DFT results

formula	symmetry	case	lab value	functional	calculated electronic band gap [eV]
Ca₂GaSbO₆	I4/m, tetragonal	-	-	DSH+SOC	5.5
TiCu₃	P4/mmm, tetragonal	-	-	SG4	0.0
YN₂	C2/c, monoclinic	constrained to the LaN₂ lattice	-	r²SCAN+SOC	0.0
Ir2CuAl	Fm-3m	-	-	HISS	0.0
Zr₂Te	P6₃/mmc, hexagonal	constrained to the Zr₂Se lattice	-	DFT-HSE06	0.0
La₂PtNiB₂N₂	P4̄m2, tetragonal	-	-	DFT (LDA)	0.0
Au₅Cu	P4/mmm, tetragonal	-	-	SOGGA	0.0
La₂Lu₄CuAg	I4mm, tetragonal	-	-	r²SCAN+SOC	0.0
ZnGa₂Se₃S	Cm, monoclinic	-	-	DFT-HSE06	2.2
RbIn₄I₅	I4/m, tetragonal	+1.5% equibiaxial strain in (001)	-	r²SCAN+rVV10	1.9
BC8 Si	-	P = 6 GPa	Si (BC8, Ia-3) at ambient pressure: band gap = 0.03 eV (direct)	GFN1-xTB (tight binding)	0.0
In4Se5S	Cm	+1.2% uniaxial strain along [010]	-	r²SCANh	1.3
KCdSbBrCl₅	P1, triclinic	-	-	HISS	4.5
KLiSnS2	C2/m	at 3 GPa	-	DD-RSH-CAM	3.1
Sc₂PbSnO₆	R3̄, rhombohedral	-	-	M06-SX	4.8
HfGeN₂O	I4mm, tetragonal	-	-	HSE12	1.4
Ta2V2CN	P3m1	on the lattice of Ta2Nb2CN	-	DFT-HSE06	0.0
Mg₃GeS₄	I4̄2m, tetragonal	-	-	DFT-HSE06	2.0
Co₂Sn₃Pb	Fmm2, orthorhombic	P = 2 GPa	-	HISS+SOC	0.0
Sn₄CdS₃Se₂	I4mm, tetragonal	constrained to the Pb₄CdS₃Se₂ lattice	-	DFT-HSE06	0.3
Na₃InP₂	Ibam, orthorhombic	-1% equibiaxial strain in (001)	unstrained Na3InP2 (P21/c): band gap = 1.37 eV (powder, UV-Vis reflectance)	DSH	1.8
Zr₃Te	Pm3̄m, cubic	-	-	HISS	0.0
Zr₃S₄Te₂	P3m1, trigonal	-2% equibiaxial strain in (0001)	-	MVS	0.0
ZrNb₂	Cmcm, orthorhombic	-	-	DFT-HSE06	0.0
L21 TiCu₂Al	-	+1.5% [110] uniaxial strain	-	DFT-r2SCAN	0.0
TaTi₂Ru	P4/mmm, tetragonal	constrained to the ZrTi₂Ru lattice	-	DFT-HSE06	0.0
K2Li2TiSe4	C222	-	-	vdW-DF	1.7
Nb4AuSiC2	P-6m2	-	-	DFT-HSE06	0.0
RbCdIrBr₆	P312, trigonal	-	-	TM	2.1
BiO2	C2/c	-0.8% uniaxial strain along [100]	unstrained BiO2 (C2/c): optical gap = 2.0 eV (at an unstated temperature)	vdW-DF3-opt2	1.1
YTeF	R3̄m, rhombohedral	-	-	DSH	1.4
Nb2Rh2In	I4/mmm	-	-	optPBE-vdW	0.0